Calculated properties

FeB-type MnB (Pnma); r2SCANh; ΔHf: -0.2 eV per atom [experiment: formation enthalpy -75.31 kJ/mol, or -0.3903 eV/atom (298 K)]
fluorite cadmium(II) fluoride; r2SCAN+D3; C33: 194 GPa; C44: 24.9 GPa; C66: 24.9 GPa [experiment: C44 21.8 GPa (cubic)]
eitelite Na2Mg(CO3)2; optB88-vdW; a: 4.952 Å; unit cell dimension c: 16.307 Å [experiment: a = 4.939, c = 16.382 Å (single crystal, synchrotron single-crystal XRD)]
B2 RhGa; LAK; a: 3.045 Å [experiment: a = 3.01 Å (CsCl type)]
rocksalt silver(I) fluoride (Fm-3m); BLYP (remark: without LO-TO splitting); maximum zone-center phonon frequency (no LO-TO splitting): 141 cm^-1 [experiment: zone-centre TO phonon 176 cm⁻¹ (low temperature)]
SiP2O7 (Pa-3); hybrid DFT (HSE06) (remark: the highest of several); LO(Γ) frequency: 1364 cm^-1
monoclinic gallium(II) telluride (C2/m), geometry from r2SCAN plus rVV10 nonlocal correlation; G0W0@r2SCAN, plus r2SCAN's shift by spin-orbit coupling; calculated bandgap energy: 1.9 eV [experiment: band gap 1.66 eV (298 K)]
Ca(OH)2 (P-3m1); optB86b-vdW; isotropic shear modulus: 23.3 GPa; Young's modulus (isotropic average): 58.3 GPa; effective isotropic Poisson ratio: 0.249; C11: 107 GPa; C12: 33.5 GPa; C13: 13.3 GPa [experiment: shear modulus 20.9 GPa (single crystal, Brillouin scattering), Young's modulus 52.2 GPa (single crystal, Brillouin scattering), Poisson's ratio 0.23 (single crystal, Brillouin scattering), C11 102 GPa (single crystal, Brillouin scattering), C12 32 GPa (portlandite, single crystal, Brillouin spectroscopy), C13 8.9 GPa (single crystal, Brillouin scattering)]
Ti2AlN MAX phase; DFT (LDA); ΔHf: -1.4 eV per atom
antifluorite lithia; vdW-DF2; isotropic shear modulus: 69.3 GPa; Young's modulus (isotropic average): 161 GPa; effective isotropic Poisson ratio: 0.163; C11: 204 GPa; C12: 17.6 GPa; C13: 17.6 GPa [experiment: Young's modulus 140 GPa (ceramic), C11 202 GPa (300 K, inelastic neutron scattering), C12 21.5 GPa (300 K, inelastic neutron scattering)]
NbCo3 (P63mc); revTPSS; a: 4.650 Å; unit cell dimension c: 15.312 Å
kotoite-type nickel orthoborate; PBE0; total (electronic + ionic) dielectric constant: 7
TbVO4 (I41/amd); DFT (PBE); bulk elastic modulus: 127 GPa [experiment: bulk modulus 122 GPa (zircon, powder, 300 K, high-pressure synchrotron XRD)]
wolframite-type magnesium molybdate; r2SCAN+D3; ΔHf: -2.5 eV per atom [experiment: MgMoO4 (monoclinic, C2/m): formation enthalpy -1400.4 kJ/mol, or -2.419 eV/atom (298 K)]
CoPt3 (Pm-3m); r2SCAN0; bulk elastic modulus: 237 GPa
chalcopyrite MgSiP2 (I-42d); PBE+D3; ΔHf: -0.4 eV per atom
chalcopyrite copper gallium disulfide; DFT (PBEsol); ΔHf: -0.6 eV per atom
SbO2 (Pna21); r2SCANh; calculated bandgap energy: 3.4 eV [experiment: band gap 3.26 eV (powder, UV-vis absorption at room temperature)]
GdPd3 (Pm-3m); B3LYP; volume: 18 Å³/atom [experiment: volume 16.98 Å³/atom (diffraction)]
β-lithium gallium oxide; AM05; volume: 11 Å³/atom [experiment: volume 10.75 Å³/atom (diffraction)]
K3B6O10Br (R3m); r2SCAN0; ΔHf: -2.6 eV per atom
Ba2ZrS4 (I4/mmm), on the r2SCAN+rVV10 structure; r2SCAN0; calculated bandgap energy: 2.3 eV
Pb2MnO4 (P-421c); r2SCAN+D3; m_spin(Mn): 2.45 Bohr magnetons
cesium triborate (P212121); DFT (PBEsol); volume: 14 Å³/atom [experiment: volume 13.35 Å³/atom (diffraction)]
monticellite (CaMgSiO4) (Pnma); r2SCAN0; ΔHf: -3.3 eV per atom [experiment: formation enthalpy -2251 kJ/mol (monticellite, 298 K)]
Bi12GeO20 (I23), on the r2SCAN structure; G0W0@r2SCAN; calculated bandgap energy: 3.8 eV [experiment: band gap 3.25 eV (photoconductivity)]
cubic silver(I) molybdate; revPBE (remark: the highest polar mode's); zone-center transverse-optic mode frequency ωTO: 742 cm^-1
CsGdZnTe3 (Cmcm), on the r2SCAN+rVV10 structure; PBE0; calculated bandgap energy: 2.8 eV [experiment: optical gap 2.13 eV (at an unstated temperature, by optical absorption, on a single crystal)]
β-potassium sulphate; DFT (r2SCAN); a: 7.452 Å; unit cell dimension b: 5.736 Å; unit cell dimension c: 10.034 Å [experiment: a = 5.77 Å (oP28, on the paper's own axes)]
β-NaFeO2-type zinc germanium nitride; r2SCAN0; ΔHf: -0.4 eV per atom
Cr2O3 (R-3c); DFT (PBE) (remark: of the electrons alone, at long wavelengths); index of refraction: 3.14; n_max − n_min: 0.121 [experiment: refractive index 2.5 (at 671 nm)]
cubic nickel disulfide; r2SCAN0; ΔHf: -0.8 eV per atom [experiment: formation enthalpy -133.89 kJ/mol (298 K)]